DFT results

At the r2SCAN+SOC level, HfW₂AlN₄ in #156 shows a calculated bandgap of 0.00 eV.
According to r2SCAN meta-GGA, WNi4 in R-3m has a net magnetization of 0.50 μB per atom.
According to TPSS, Al3PAs2 in I-4m2 has a harmonic average of the effective mass of holes over crystal directions of 0.288 m₀.
According to PET-OMAD-S (machine-learned potential), LiHfRhPb in F-43m has an E_form of -0.47 eV per atom.
According to HSE06 hybrid DFT, Zr₂MoAg in #123 (remark: doubtful: it includes the strain energy of another functional's geometry) has an E_form of -0.07 eV per atom.
At the DFT (PBEsol) level, ordered Cd₀.₇₅Hg₀.₂₅Se in #215 (remark: doubtful: the gap is so narrow that the bands may be crossed or inverted) shows a calculated bandgap of 0.07 eV.
According to DFT (PBEsol), YHfCu4Al2 in P-6m2 has an E_form of -0.37 eV per atom.
At the r2SCAN meta-GGA level, ZrPd₃B in #221 shows a softest optical mode frequency at q = 0 (negative if unstable) of -87.26 cm^-1.
According to SevenNet-0 (machine-learned potential), Au₄CuIn in #156 has an elastic stiffness c44 of 10.78 GPa, a νH of 0.459, a polycrystalline longitudinal sound velocity of 2.723 km/s, a transverse elastic wave velocity in the polycrystal of 0.749 km/s and a Debye characteristic temperature from elastic data of 97.09 K.
According to PET-OMat-S (machine-learned potential), Al5As2Bi3 in R3m has an atomic volume of 29.3 Å^3/atom.
At the DFT-LDA level, HfRuIrGa in #216 shows a mean density of states in a window of roughly ±0.2 eV centred on EF of 0.086 states/eV per atom, a Hill-averaged shear modulus GH of 113.0 GPa, an isotropic Young's modulus in the Voigt–Reuss–Hill (VRH) scheme of 294.7 GPa, an elastic stiffness c11 of 391.8 GPa, an elastic stiffness c12 of 181.1 GPa and an elastic stiffness c44 of 118.3 GPa.
According to r2SCAN meta-GGA, CaPtIn₂ in #63 has an E_form of -0.82 eV per atom.
At the DFT (PBEsol) level, BaCaAu₂P₂ in #164 shows an atomic volume of 22.4 Å^3/atom.
At the vdW-DF-cx level, PtRh in #166 shows a calculated bandgap of 0.00 eV.
At the BLYP+D3(BJ) level, Cu2CdGeTe2Se2 in C2 shows an E_form of -0.08 eV per atom.
At the PET-OMat-S (machine-learned potential) level, TaRuBi in #216 shows a Hill-averaged shear modulus GH of 43.57 GPa, an isotropic Young's modulus in the Voigt–Reuss–Hill (VRH) scheme of 120.2 GPa, an elastic stiffness c11 of 234.0 GPa, an elastic stiffness c12 of 133.4 GPa, an elastic stiffness c44 of 39.58 GPa and a νH of 0.380.
At the MACE-MPA-0 (machine-learned potential) level, ordered Cd₀.₅Hg₀.₅O in #194 shows a softest optical mode frequency at q = 0 (negative if unstable) of 19.71 cm^-1.
According to HSE06 hybrid DFT, Ag₂CdGeS₄ in #121 (+2% uniaxial strain along [100], other dimensions held) has a calculated lowest direct band-gap energy E_dir of 1.591 eV, an elastic strain energy of 2.120 meV/atom and a σ (uniaxial, tension positive) of 1.441 GPa. Experiment gives unstrained Ag2CdGeS4 (orthorhombic, Pna2_1, Pna21) a band gap of 2.32 eV.
According to DFT (PBEsol), LaNi₂Sn in #166 has a product of resistivity and electron mean free path in the ab plane of 9.483 10⁻¹⁶ Ω m², a ρλ product along [001] of 16.52 10⁻¹⁶ Ω m², a νH of 0.323, a polycrystalline longitudinal sound velocity of 4.084 km/s, a transverse elastic wave velocity in the polycrystal of 2.090 km/s and a Debye characteristic temperature from elastic data of 258.8 K.
At the BEEF-vdW level, ZrCu₂Ga in #123 shows a mean density of states in a window of roughly ±0.2 eV centred on EF of 0.843 states/eV per atom and a Fermi velocity averaged over the Fermi surface of 3.633 10⁵ m/s.
According to PET-OMat-S+D3(BJ) (machine-learned potential), ZnPbP₂ in #122 (+3% biaxial strain in the (001) plane, other dimensions held) (remark: without LO-TO splitting) has a highest-frequency Γ mode without LO–TO splitting of 311 cm^-1.
At the DFT (PBEsol) level, SrNiCuAl in #160 shows a mean density of states in a window of roughly ±0.2 eV centred on EF of 0.546 states/eV per atom, a Fermi velocity averaged over the Fermi surface of 5.516 10⁵ m/s, a Hill-averaged shear modulus GH of 30.36 GPa, an isotropic Young's modulus in the Voigt–Reuss–Hill (VRH) scheme of 78.62 GPa, an elastic stiffness c11 of 148.2 GPa and an elastic stiffness c12 of 59.24 GPa.
According to HSE06 hybrid DFT, Hf₃VO₈ in #71 has a maximum local spin moment of 0.886 μ_B.
According to DFT (PBEsol), TaTiN in P-3m1 has a compression modulus of 242 GPa.
At the Stillinger-Weber (force field) level, Zn₅S₂Se₂Te in #160 shows an elastic stiffness c44 of 31.27 GPa, a νH of 0.324, a polycrystalline longitudinal sound velocity of 5.346 km/s, a transverse elastic wave velocity in the polycrystal of 2.731 km/s and a Debye characteristic temperature from elastic data of 320.1 K.
According to DFT (PBEsol), Cs₂K₂Cd₄As₃P in #8 has an atomic volume of 31.0 Å^3/atom.
At the v2-sregTM level, Sn₂Si₂CGe₃ in #38 (-1.5% uniaxial strain along [001]) (remark: doubtful: the k-mesh, or the interpolation on it, may be too coarse) shows a mean density of states in a window of roughly ±0.2 eV centred on EF of 0.130 states/eV per atom.
At the r2SCAN meta-GGA level, Al₂BP₃ in #156 (at 6 GPa) (remark: without LO-TO splitting) shows a highest-frequency Γ mode without LO–TO splitting of 739 cm^-1.
According to PBEsol+SOC, Cs₂KAg₃C₆ in #12 (remark: doubtful: it includes the strain energy of another functional's geometry) has a ΔE_mix vs. P4/mmm CsAgC₂ and P4/mmm KAgC₂ of 9.274 meV/atom.
According to PET-OMAD-S (machine-learned potential), Pb₅Si₇ in #156 (remark: doubtful: it relaxed to a cell whose proportions differ from the given one's by over 8%; without LO-TO splitting) has a highest-frequency Γ mode without LO–TO splitting of 431 cm^-1.
At the r2SCAN+D3(BJ) level, Mg2HgZnTe2Se2 in Pmm2 (remark: doubtful: it includes the strain energy of another functional's geometry) shows an E_form of -0.81 eV per atom.
At the EAM (force field) level, NiAl in P213 shows an atomic volume of 14.3 Å^3/atom. As measured, NiAl (Pm-3m) has a volume of 11.96 Å³/atom (diffraction).